Simulation summary

compound  space group  system  method  remark  result  experimental value
Cu2S  I41/amd, no. 141  P substitutional on S, doped at 1 in 8, biaxially strained by +0.75% in the (001) plane  PBEsol  -  lattice constant a 6.906 Å; lattice constant c 3.706 Å; mean distance from the doped site to its 4 nearest neighbours 2.235 Å; change in volume per atom -0.472 %  -
ordered CdSe0.2Te0.8  Cm, no. 8  -  HSE06@PBE  -  computed band gap 1.1 eV  CdSe0.2Te0.8 (alloy, F-43m): band gap = 1.43 eV (photoluminescence)
Al5GaSb2As4  Pmm2, no. 25  -  PET-MAD-S 1.6 (machine-learned potential)  -  shear modulus (Hill average) 35.17 GPa; Young's modulus (Hill average) 88.39 GPa; highest zone-centre vibration of the computed cell 375.2 cm⁻¹; energy of mixing from GaAl5As6 and GaAl5Sb6 in the Pmm2 structure 18.80 meV/atom; Poisson's ratio (Hill average) 0.257; Vickers hardness (empirical estimate) 5.310 GPa  -
TiGe2O6  C2, no. 5  (001) surface plane, 17.6 Å thin film  PBE  -  electron affinity 4.2 eV  -
Co  Fm-3m, no. 225  (111) surface plane, 16.0 Å thin film  PBE  doubtful: it includes the strain energy of another functional's geometry  surface energy 2.1 J/m²  Co (Fm-3m): mean surface energy = 2.282 J/m² (high temperature, near melting point)
Sc2MgGeO6  P21/c, no. 14  P substitutional on O (site 1 of 3), 1-in-24 replacement  HSE06  doubtful  computed widest gap near the Fermi level 2.140 eV  -
YInGa2N4  I-4  Ca substituting for Y, 1 in 4  r2SCAN  -  substitution energy 2.9 eV  -
ordered BeCd2Zn0.5Hg0.5Se4  Cm, no. 8  -  PET-OMAD-S (machine-learned potential)  -  formation energy -0.5 eV per atom  -